Calculated properties

| Compound | Space group | System | Theory | Remark | Result | experimental value |
|---|---|---|---|---|---|---|
| TlMgSb | P4/nmm | - | PET-OMAD-S (machine-learned potential) | - | c<sub>44</sub> 2.14 GPa; Voigt-Reuss-Hill Poisson ratio ν<sub>VRH</sub> 0.388; polycrystalline longitudinal elastic wave velocity v<sub>l</sub> 2.456 km/s; transverse elastic wave velocity in the polycrystal 1.051 km/s; Debye temperature Θ<sub>D</sub> from the average sound velocity 115.9 K | - |
| Cu<sub>3</sub>Ni | Pm-3m | on the lattice of NiPt3 | MN15-L | doubtful | mean density of states in a window of roughly ±0.2 eV centred on E<sub>F</sub> 0.601 states/eV per atom; average Fermi velocity 3.778 10⁵ m/s | - |
| MgCd2SeSTe | Cm | - | vdW-DF2 | - | isotropic shear modulus μ (Hill approximation) 14.17 GPa; E<sub>VRH</sub> 37.85 GPa; Voigt-Reuss-Hill Poisson ratio ν<sub>VRH</sub> 0.335; polycrystalline longitudinal elastic wave velocity v<sub>l</sub> 3.656 km/s; transverse elastic wave velocity in the polycrystal 1.820 km/s | - |
| IrAu2 | I4/mmm | - | optB88-vdW | - | mean density of states in a window of roughly ±0.2 eV centred on E<sub>F</sub> 1.076 states/eV per atom; average Fermi velocity 3.423 10⁵ m/s; degree of spin polarisation around E<sub>F</sub> -7.17 %; maximum local spin moment 0.312 μ_B | - |
| Sc<sub>2</sub>SiSe | R-3m | - | r2SCAN | - | mean density of states in a window of roughly ±0.2 eV centred on E<sub>F</sub> 0.182 states/eV per atom; average Fermi velocity 5.540 10⁵ m/s | - |
| PtK<sub>2</sub>S<sub>2</sub> | Cmc2<sub>1</sub> | - | PBEsol | - | atomic volume 24.3 Å³ per atom | PtK2S2 (Immm): volume 23.82 Å³/atom (diffraction) |
| Ca<sub>2</sub>CuO<sub>3</sub> (dicalcium cuprate) | Immm | +0.5% uniaxial strain along [001] | PET-MAD-S 1.6 (machine-learned potential) | without LO-TO splitting | top zone-centre optical mode 661 cm^-1 | unstrained Ca2CuO3 (Immm): highest zone-centre phonon 670 cm⁻¹ (powder, FTIR transmission) |
| YNa<sub>3</sub>O<sub>3</sub> | Pm-3m | - | PBEsol | - | directionally averaged hole effective mass (harmonic mean) 0.699 mₑ; isotropic shear modulus μ (Hill approximation) 57.74 GPa; E<sub>VRH</sub> 142.7 GPa; c<sub>11</sub> 188.1 GPa; c<sub>12</sub> 41.05 GPa | - |
| SnIn<sub>2</sub> | C2/m | - | LDA | doubtful | mean density of states in a window of roughly ±0.2 eV centred on E<sub>F</sub> 0.445 states/eV per atom | - |
| CoLi<sub>3</sub>O<sub>4</sub> | Cmmm | on the lattice of Li3IrO4 | r2SCAN | - | magnetic moment per atom 0.25 μ_B/atom | - |
| In3Al4P3As4 | R3m | - | mBEEF | - | calculated min. direct gap 1.404 eV | - |
| Lu<sub>3</sub>LaN<sub>2</sub>Se<sub>2</sub>F<sub>2</sub> | Cm | -0.5% biaxial strain in the (010) plane | r2SCAN | - | first-shell N bond distance (max.) 2.347 angstrom; relative change in the (010) interplanar spacing 0.272 % | - |
| GaCuRhTi | F-43m | +2.4% biaxial strain in the (111) plane | HSE06 | - | lowest optical-branch frequency at the BZ center (negative for an imaginary mode) 78.68 cm^-1 | - |
| MgCu2GeSe4 | I-42m | -3% uniaxial strain along [001] | HSE06 | - | atomic volume 22.6 Å³ per atom | - |
| ZrNbW2Ge2 | P4mm | - | PBEsol | - | ρλ figure of merit for c-axis transport 18.02 10⁻¹⁶ Ω m² | - |
| AuLaAs | P6<sub>3</sub>/mmc | - | HSE06 | - | mean density of states in a window of roughly ±0.2 eV centred on E<sub>F</sub> 0.606 states/eV per atom; isotropic shear modulus μ (Hill approximation) 46.95 GPa; E<sub>VRH</sub> 120.1 GPa; c<sub>11</sub> 177.7 GPa; c<sub>12</sub> 81.37 GPa; c<sub>13</sub> 53.65 GPa | - |
| CuPd<sub>2</sub>Mg<sub>6</sub> | P-3m1 | - | WC | - | mean density of states in a window of roughly ±0.2 eV centred on E<sub>F</sub> 0.364 states/eV per atom | - |
| Zn<sub>2</sub>Cd<sub>6</sub>Se<sub>5</sub>Te<sub>3</sub> | P3m1 | - | r2SCAN0 | - | calculated band gap E<sub>g</sub> 1.82 eV | - |
| Sc6Co2Ni3Pt | I4mm | - | PET-OMat-S (machine-learned potential) | - | transverse elastic wave velocity in the polycrystal 2.493 km/s; Debye temperature Θ<sub>D</sub> from the average sound velocity 330.3 K | - |
| Co<sub>2</sub>LaSiAs | I4mm | - | PBEsol | - | transverse elastic wave velocity in the polycrystal 3.139 km/s; Debye temperature Θ<sub>D</sub> from the average sound velocity 412.1 K | - |
| CuNiSr<sub>2</sub>Sb<sub>2</sub> | P-6m2 | +2.4% biaxial strain in the (0001) plane | MACE-MPA-0 (machine-learned potential) | - | lowest optical-branch frequency at the BZ center (negative for an imaginary mode) 62.44 cm^-1 | - |
| CaCs<sub>2</sub>Br<sub>2</sub>I<sub>2</sub> | I4/mmm | - | PET-OMat-S (machine-learned potential) | - | atomic volume 46.6 Å³ per atom | - |
| Mg<sub>2</sub>GeO<sub>4</sub> (magnesium orthogermanate) | Fd-3m | +3% uniaxial strain along [001] | HSE06 | - | calculated band gap E<sub>g</sub> 5.13 eV | Mg2GeO4 (spinel, Fd-3m): optical gap 5.1 eV (film, spectroscopic ellipsometry) |
| LaBaNO | R3m | - | HSE06 | - | calculated band gap E<sub>g</sub> 1.93 eV | - |
| SbNbO<sub>4</sub> | Cmc2<sub>1</sub> | -1.6% biaxial strain in the (001) plane | PBEsol | without LO-TO splitting | top zone-centre optical mode 886 cm^-1 | - |
| YSO | Cmce | - | PBEsol | - | formation energy from the elements -2.73 eV per atom | - |
| BiCoSe | Pmn2<sub>1</sub> | - | r2SCAN+rVV10 | - | formation energy from the elements -0.18 eV per atom | - |
| Al<sub>2</sub>ScYN<sub>4</sub> | R3m | -2.4% biaxial strain in the (10-10) plane, other dimensions held | r2SCAN-L | - | calculated min. direct gap 1.354 eV | - |
| TiTeSe<sub>2</sub>S<sub>2</sub> | P-1 | - | rVV10 | - | K<sub>0</sub> 36 GPa | - |
| SeO<sub>3</sub> (selenium trioxide) | P6<sub>3</sub>22 | - | r2SCAN | - | lowest optical-branch frequency at the BZ center (negative for an imaginary mode) 186.8 cm^-1 | - |
| HfSnO<sub>3</sub> | R3m | - | r2SCAN | - | effective mass of electrons 0.39 mₑ | - |
| ZrBaLi<sub>2</sub>O<sub>4</sub> | I-42m | - | MGGAC | - | calculated min. direct gap 5.244 eV | - |